Computed values

compound  symmetry  case  functional  result  measured
ordered Ga₀.₄Al₀.₆P (010)  #8  5.8 Å thick layer  DFT (LDA)  ionization energy 5.73 eV  -
WSSe  #187  -  DFT-PBEsol  theoretical maximum gap around the Fermi energy 0.846 eV; theoretical energy separation between the highest filled and lowest empty states 0.846 eV  WSSe (P3m1): optical gap = 1.84 eV (film, 1 layer, photoluminescence band centre)